DFT results

| Compound | Symmetry | Case | Method | Remark | Result | experiment |
|---|---|---|---|---|---|---|
| monoclinic PdGeS$_3$ | C2/m | germanium-site silicon (Si$_{\mathrm{Ge}}$), 1 in 6 | DD-r2SCANH | - | theoretical largest spacing between adjacent energy levels near the Fermi level 2.361 eV; theoretical E$_{LUMO}$ − E$_{HOMO}$ 2.361 eV | - |
| MnPt$_2$Se$_6$ | - | neutral missing platinum atom (v$_{\mathrm{Pt}}$) in a sheet, 27-atom cell | HSE06 | - | theoretical largest spacing between adjacent energy levels near the Fermi level 0.606 eV; theoretical E$_{LUMO}$ − E$_{HOMO}$ 0.606 eV; net μ$_{spin}$ per cell 9 Bohr magnetons; maximum local spin moment 3.723 Bohr magnetons | - |
| monoclinic Ga$_3$PAs$_2$ | Pm | - | PBEsol | - | theoretical largest spacing between adjacent energy levels near the Fermi level 0.822 eV; theoretical E$_{LUMO}$ − E$_{HOMO}$ 0.822 eV | - |
| monoclinic CsLiMgS$_2$ | C2/m | - | mBEEF | - | theoretical largest spacing between adjacent energy levels near the Fermi level 4.157 eV; theoretical E$_{LUMO}$ − E$_{HOMO}$ 4.157 eV | - |
| tetradymite-type Sb$_2$SeTe$_2$ | R$\bar{3}$m | - | LMBJ | - | theoretical largest spacing between adjacent energy levels near the Fermi level 0.305 eV; theoretical E$_{LUMO}$ − E$_{HOMO}$ 0.305 eV | band gap 0.34 eV (296 K, optical transmission) |
| Ag2SnTe3 | Cc | neutral Sn interstitial, 36-atom cell | HSE06 | - | theoretical largest spacing between adjacent energy levels near the Fermi level 0.638 eV; theoretical E$_{LUMO}$ − E$_{HOMO}$ 0.638 eV | undoped Ag2SnTe3 (phase not stated): band gap 0.08 eV (electrical) |
| manganese zinc titanium oxide (MnZnTi₂O₆) | R3, no. 146 | - | r²SCAN | - | theoretical largest spacing between adjacent energy levels near the Fermi level 1.716 eV; theoretical E$_{LUMO}$ − E$_{HOMO}$ 1.716 eV | - |
| tetragonal BaH$_5$O$_3$Br | P4/nmm | bromine-site tellurium (Te$_{\mathrm{Br}}$), 1 in 4 | DD-RSH-CAM | - | theoretical largest spacing between adjacent energy levels near the Fermi level 3.254 eV; theoretical E$_{LUMO}$ − E$_{HOMO}$ 2.568 eV; net μ$_{spin}$ per cell 1 Bohr magnetons; maximum local spin moment 0.748 Bohr magnetons | - |
| tetragonal CaPb$_4$S$_5$ | I4/m | neutral missing sulfur atom (v$_{\mathrm{S}}$) (next to 2 Ca and 4 Pb), 40-atom cell | HSE06 | - | theoretical largest spacing between adjacent energy levels near the Fermi level 0.847 eV; theoretical E$_{LUMO}$ − E$_{HOMO}$ 0.847 eV | - |
| thortveitite-type scandium pyrogermanate | - | germanium-site beryllium (Be$_{\mathrm{Ge}}$), 1 in 6 | DD-r2SCANH | - | theoretical largest spacing between adjacent energy levels near the Fermi level 3.750 eV; theoretical E$_{LUMO}$ − E$_{HOMO}$ 3.052 eV; net μ$_{spin}$ per cell 2 Bohr magnetons; maximum local spin moment 0.521 Bohr magnetons | - |
| kesterite Cu$_2$ZnGeTe$_4$ | - | - | LDA | - | theoretical largest spacing between adjacent energy levels near the Fermi level 0.273 eV; theoretical E$_{LUMO}$ − E$_{HOMO}$ 0.000 eV | - |
| zinc-blende magnesium selenide | F$\bar{4}$3m | magnesium-site chromium (Cr$_{\mathrm{Mg}}$), 6.25% Cr | HSE06 | doubtful: differences from other cells or methods may come from unequal k-meshes, smearings or other settings | theoretical largest spacing between adjacent energy levels near the Fermi level 1.228 eV; theoretical E$_{LUMO}$ − E$_{HOMO}$ 1.136 eV | undoped MgSe (zinc blende, F-43m): band gap 4.05 eV (300 K) |
| monoclinic Hg$_2$Zn$_2$S$_3$Se | Cm | neutral sulfur self-interstitial (S$_{\mathrm{i}}$), 32-atom cell | HSE06 | - | theoretical largest spacing between adjacent energy levels near the Fermi level 1.208 eV; theoretical E$_{LUMO}$ − E$_{HOMO}$ 1.208 eV | - |
| monoclinic Li$_2$MnF$_5$ | C2/c | manganese-site titanium (Ti$_{\mathrm{Mn}}$), 1 in 4 | PBEsol | doubtful: the moment doesn't fit the electron count, so bands are partly filled on this k-mesh | theoretical largest spacing between adjacent energy levels near the Fermi level 0.916 eV; theoretical E$_{LUMO}$ − E$_{HOMO}$ 0.000 eV | - |
| trigonal BaIrPtO$_6$ | P312 | neutral missing oxygen atom (v$_{\mathrm{O}}$), 27-atom cell | HSE06 | - | theoretical largest spacing between adjacent energy levels near the Fermi level 0.892 eV; theoretical E$_{LUMO}$ − E$_{HOMO}$ 0.892 eV; net μ$_{spin}$ per cell 5 Bohr magnetons; maximum local spin moment 1.437 Bohr magnetons | - |
| triclinic SrBiBS$_4$ | P$\bar{1}$ | neutral hydrogen interstitial (H$_{\mathrm{i}}$), 28-atom cell | HSE06 | - | theoretical largest spacing between adjacent energy levels near the Fermi level 2.212 eV; theoretical E$_{LUMO}$ − E$_{HOMO}$ 0.000 eV | - |
| trigonal CaMg$_2$PAs | P3m1 | - | r²SCAN | - | theoretical largest spacing between adjacent energy levels near the Fermi level 1.725 eV; theoretical E$_{LUMO}$ − E$_{HOMO}$ 1.725 eV | - |
| orthorhombic Sr$_2$HgP$_2$ | Cmc2$_1$ | neutral missing strontium atom (v$_{\mathrm{Sr}}$) (5-fold site), 30-atom cell | BEEF-vdW | - | theoretical largest spacing between adjacent energy levels near the Fermi level 0.694 eV; theoretical E$_{LUMO}$ − E$_{HOMO}$ 0.000 eV | - |
| Cs3KCl4 | Cmmm | neutral Cs-on-K antisite, 32-atom cell | AM05 | - | theoretical largest spacing between adjacent energy levels near the Fermi level 4.951 eV; theoretical E$_{LUMO}$ − E$_{HOMO}$ 4.951 eV | - |
| Ca3AsP2 | P-62m | neutral P vacancy, 36-atom cell | HISS | - | theoretical largest spacing between adjacent energy levels near the Fermi level 0.832 eV; net μ$_{spin}$ per cell 1 Bohr magnetons; maximum local spin moment 0.095 Bohr magnetons | - |
| Cd4S3Se | Pm | - | sX-LDA | - | theoretical largest spacing between adjacent energy levels near the Fermi level 1.531 eV; theoretical E$_{LUMO}$ − E$_{HOMO}$ 1.531 eV | - |
| rhombohedral Be$_3$Zn$_4$Te$_7$ | R3m | - | r²SCAN | - | theoretical largest spacing between adjacent energy levels near the Fermi level 2.172 eV; theoretical E$_{LUMO}$ − E$_{HOMO}$ 2.172 eV | - |
| monoclinic barium metavanadate | C2/m | neutral missing vanadium atom (Va$_{\mathrm{V}}$), 27-atom cell | PBEsol+U | - | theoretical largest spacing between adjacent energy levels near the Fermi level 1.726 eV; theoretical E$_{LUMO}$ − E$_{HOMO}$ 0.119 eV | - |
| delafossite copper gallium oxide | R$\bar{3}$m | copper-site zirconium (Zr$_{\mathrm{Cu}}$), 14.3% Zr | SCAN+rVV10 | doubtful: the moment doesn't fit the electron count, so bands are partly filled on this k-mesh | theoretical largest spacing between adjacent energy levels near the Fermi level 0.649 eV; theoretical E$_{LUMO}$ − E$_{HOMO}$ 0.000 eV | undoped CuGaO2 (R-3m): band gap 2.55 eV (powder, optical absorption) |
| Rb2KAt3 | P-3m1 | - | r²SCAN | - | theoretical largest spacing between adjacent energy levels near the Fermi level 3.570 eV; theoretical E$_{LUMO}$ − E$_{HOMO}$ 3.570 eV | - |
| cubic magnesium orthosilicate | Fd$\bar{3}$m | silicon-site copper (Cu$_{\mathrm{Si}}$), 1 in 8 | HSE06 | - | theoretical largest spacing between adjacent energy levels near the Fermi level 4.892 eV; theoretical E$_{LUMO}$ − E$_{HOMO}$ 1.758 eV; net μ$_{spin}$ per cell 3 Bohr magnetons; maximum local spin moment 1.156 Bohr magnetons | undoped Mg2SiO4 (forsterite, Pnma): band gap 7.8 eV |
| rhombohedral CaZnAsH | R$\bar{3}$m | neutral calcium self-interstitial (Ca$_{\mathrm{i}}$), 56-atom cell | WC | - | theoretical largest spacing between adjacent energy levels near the Fermi level 0.895 eV; theoretical E$_{LUMO}$ − E$_{HOMO}$ 0.000 eV | - |
| tetragonal In$_5$GaP$_4$As$_2$ | P$\bar{4}$m2 | - | HSE06 | - | theoretical largest spacing between adjacent energy levels near the Fermi level 1.045 eV; theoretical E$_{LUMO}$ − E$_{HOMO}$ 1.045 eV | - |
| tetragonal NbVO$_5$ | P4/nmm | neutral vanadium self-interstitial, 28-atom cell | r²SCAN | - | theoretical largest spacing between adjacent energy levels near the Fermi level 1.826 eV; theoretical E$_{LUMO}$ − E$_{HOMO}$ 0.000 eV | - |
| zinc-blende ZnTe | - | zinc-site tantalum (Ta$_{\mathrm{Zn}}$), 1 in 16 | HSE03 | - | theoretical largest spacing between adjacent energy levels near the Fermi level 1.393 eV; net μ$_{spin}$ per cell 3 Bohr magnetons; maximum local spin moment 1.310 Bohr magnetons | undoped ZnTe (F-43m): band gap 2.26 eV (298 K) |
| trigonal Th$_2$N$_2$Se | P$\bar{3}$m1 | selenium-site sulfur (S$_{\mathrm{Se}}$), 1 in 6 | DD-RSH-CAM | - | theoretical largest spacing between adjacent energy levels near the Fermi level 2.595 eV; theoretical E$_{LUMO}$ − E$_{HOMO}$ 2.595 eV | - |
| 2H-barium nickelate | - | - | evGW0@r2SCAN | - | theoretical largest spacing between adjacent energy levels near the Fermi level 3.345 eV; theoretical E$_{LUMO}$ − E$_{HOMO}$ 3.345 eV | - |